Simulation summary

## CsBa2AsBr2 in P-6m2, No. 187, under biaxial strain of +1.5% in the (0001) plane
DFT (PBE) results
remark: without LO-TO splitting
maximum zone-center phonon frequency (no LO-TO splitting): 146 cm^-1

## Li2VSe2 in P-4m2
MACE-MPA-0 (machine-learned potential) results
remark: without LO-TO splitting
maximum zone-center phonon frequency (no LO-TO splitting): 336 cm^-1

## CaZn3O4 in C2/m, No. 12
DFT-LDA results
remark: without LO-TO splitting
maximum zone-center phonon frequency (no LO-TO splitting): 540 cm^-1

## beta-tungsten disilicide, under biaxial strain of -1.5% in the (0001) plane
MACE-MPA-0+D3(BJ) (machine-learned potential) results
remark: without LO-TO splitting
maximum zone-center phonon frequency (no LO-TO splitting): 451 cm^-1
observed: WSi2 (I4/mmm): highest zone-centre phonon = 450 cm⁻¹ (film, Raman scattering)

## PdNiTe4 in P2/m, No. 10
vdW-DF-C09 results
remark: without LO-TO splitting
maximum zone-center phonon frequency (no LO-TO splitting): 232 cm^-1

## hexagonal diamond tin in P63/mmc, No. 194
GFN1-xTB (tight binding) results
remark: without LO-TO splitting
maximum zone-center phonon frequency (no LO-TO splitting): 224 cm^-1
observed: Sn (beta-Sn, body-centred tetragonal, I41/amd): highest zone-centre phonon = 125.1 cm⁻¹ (300 K, Raman scattering)

## 4H-silicon carbide, under biaxial strain of -2.4% in the (0001) plane
DFT (PBE) results
remark: without LO-TO splitting
maximum zone-center phonon frequency (no LO-TO splitting): 920 cm^-1
observed: unstrained SiC (3-layer polytype, F-43m): highest zone-centre phonon = 795 cm⁻¹ (Raman)

## w-boron nitride in P63mc, No. 186
PBE+D3(BJ) results
remark: without LO-TO splitting
maximum zone-center phonon frequency (no LO-TO splitting): 1121 cm^-1
observed: BN (hexagonal layered (h-BN), P63/mmc): highest zone-centre phonon = 1365 cm⁻¹ (powder, Raman spectroscopy)

## potassium tetrachloropalladate(II) (K2PdCl4) in P4/mmm, No. 123, under biaxial strain of +0.75% in the (001) plane
PET-OMAD-S+D3(BJ) (machine-learned potential) results
remark: without LO-TO splitting
maximum zone-center phonon frequency (no LO-TO splitting): 335 cm^-1
observed: unstrained K2PdCl4 (P4/mmm): highest zone-centre phonon = 332 cm⁻¹ (powder, far-infrared spectrum)

## In6AlP3Sb4 in R3m, No. 160, at 1.5 gigapascals
DFT (PBEsol) results
remark: without LO-TO splitting
maximum zone-center phonon frequency (no LO-TO splitting): 326 cm^-1

## HfSc3N4 in Pm-3m, No. 221, +3% strain along [001], no Poisson relaxation
DFT (PBE) results
remark: without LO-TO splitting
maximum zone-center phonon frequency (no LO-TO splitting): 517 cm^-1

## CsRbSnBrI5 in Imm2, No. 44
PET-MAD-S 1.6 (machine-learned potential) results
remark: without LO-TO splitting
maximum zone-center phonon frequency (no LO-TO splitting): 185 cm^-1

## TaNbAl6 in Cmmm
DFT (PBEsol) results
remark: without LO-TO splitting
maximum zone-center phonon frequency (no LO-TO splitting): 397 cm^-1

## CaSrHf2O6 in P4/mmm, No. 123, at 3 gigapascals
PET-OMat-S (machine-learned potential) results
remark: without LO-TO splitting
maximum zone-center phonon frequency (no LO-TO splitting): 828 cm^-1

## Hg4As in R-3m, No. 166
PET-OMat-S (machine-learned potential) results
remark: doubtful: it relaxed to a cell whose proportions differ from the given one's by over 8%; without LO-TO splitting
maximum zone-center phonon frequency (no LO-TO splitting): 77 cm^-1

## zinc-blende Si0.5Ge0.5 in F-43m, No. 216, shear strain of +3.38% between the [110] and [001] directions
AM05 results
remark: without LO-TO splitting
maximum zone-center phonon frequency (no LO-TO splitting): 417 cm^-1
observed: Si0.5Ge0.5 (diamond-type random alloy, Fd-3m): highest zone-centre phonon = 490 cm⁻¹ (film, 300 K, Raman scattering)

## W2MoS9 in Cmmm, No. 65
PET-MAD-S 1.6 (machine-learned potential) results
remark: without LO-TO splitting
maximum zone-center phonon frequency (no LO-TO splitting): 449 cm^-1

## LuAl3O6 in R3
PBEsol+D3(BJ) results
remark: without LO-TO splitting
maximum zone-center phonon frequency (no LO-TO splitting): 755 cm^-1

## Zn2NCl in P3m1
PBE+D3(BJ) results
remark: without LO-TO splitting
maximum zone-center phonon frequency (no LO-TO splitting): 586 cm^-1

## GaAlN2 in P3m1
r²SCAN+D4 results
remark: without LO-TO splitting
maximum zone-center phonon frequency (no LO-TO splitting): 728 cm^-1

## strontium titanate (SrTiO3) in R3m, No. 160
PET-OMat-S (machine-learned potential) results
remark: without LO-TO splitting
maximum zone-center phonon frequency (no LO-TO splitting): 543 cm^-1
observed: SrTiO3 (cubic perovskite, Pm-3m): highest zone-centre phonon = 546.1 cm⁻¹ (single crystal, 300 K, FTIR reflectivity)

## 2H-gallium phosphide, under biaxial strain of -1% in the (10-10) plane
CHGNet 0.3.0 (machine-learned potential) results
remark: without LO-TO splitting
maximum zone-center phonon frequency (no LO-TO splitting): 220 cm^-1
observed: unstrained GaP (zinc blende, F-43m): highest zone-centre phonon = 367.3 cm⁻¹ (300 K, Raman scattering)

## hexagonal hafnium diboride, -1.5% strain applied along the [0001] axis
PET-OMat-S (machine-learned potential) results
remark: without LO-TO splitting
maximum zone-center phonon frequency (no LO-TO splitting): 777 cm^-1

## BiSbTe3 in R3m, No. 160
PBE+D3 results
remark: without LO-TO splitting
maximum zone-center phonon frequency (no LO-TO splitting): 155 cm^-1
observed: BiSbTe3 (alloy, R-3m): highest zone-centre phonon = 155.5 cm⁻¹ (Raman)